Calculated properties

With GGA-PBE, we obtain for a 2D slab of NbWSe<sub>4</sub> (both in-plane lattice constants changed by +0.5%) a WF of 5.36 eV. Calculations on Zn<sub>7</sub>S<sub>4</sub>Se<sub>3</sub> in R3m with optB88-vdW yield an average volume per atom of 21.9 Å^3/atom. With GGA-PBEsol, we obtain for SnSiO<sub>4</sub> in Fmmm (remark: doubtful: it includes the strain energy of another functional's geometry) a formation enthalpy of -1.96 eV/atom. With GGA-PBE, we obtain for MnFeCo<sub>6</sub> in Fm-3m a bulk modulus B<sub>0</sub> of 142 GPa. With GGA-PBE, we obtain for Si<sub>6</sub>GeC<sub>5</sub> in P31m ((0001) biaxial strain, ε = +1%) a directional harmonic mean hole mass ⟨1/m<sub>h</sub>*⟩⁻¹ of 0.523 mₑ, a strain energy per atom of 2.966 meV per atom and a mean in-plane stress σ<sub>∥</sub> (positive = tensile) of 4.439 GPa. With MACE-MPA-0 (machine-learned potential), we obtain for MgCu<sub>3</sub>O<sub>4</sub> in P3m1 a bulk modulus B<sub>0</sub> of 127 GPa. With GGA-PBEsol, we obtain for Li3Ag2F5 in Immm (+1.6% biaxial strain in the (001) plane) a directional harmonic mean hole mass ⟨1/m<sub>h</sub>*⟩⁻¹ of 2.361 mₑ, a strain energy per atom of 1.692 meV per atom and a mean in-plane stress σ<sub>∥</sub> (positive = tensile) of 1.567 GPa. With GGA-PBE, we obtain for KBiHf<sub>2</sub>O<sub>6</sub> in P4/mmm an average volume per atom of 14.0 Å^3/atom. Calculations on WMoSe<sub>3</sub>Te in P3m1 (at 4.5 GPa) with PBE+D3(BJ) yield a ΔV/V<sub>0</sub> of -6.545 %. With HSE06@PBE, we obtain for elpasolite cesium lithium yttrium chloride a calculated E<sub>g</sub> (direct) of 6.557 eV. In the lab, Cs2LiYCl6 (Fm-3m) shows a band gap of 7.5 eV (estimate from optical spectroscopy). With PBE+U, we obtain for Pt<sub>4</sub>V<sub>2</sub>Nb<sub>2</sub>O<sub>13</sub> in Imm2 a net magnetization of 0.04 μB per atom. Calculations on MgGeO2 in P4mm with LDA yield a directional harmonic mean hole mass ⟨1/m<sub>h</sub>*⟩⁻¹ of 1.623 mₑ.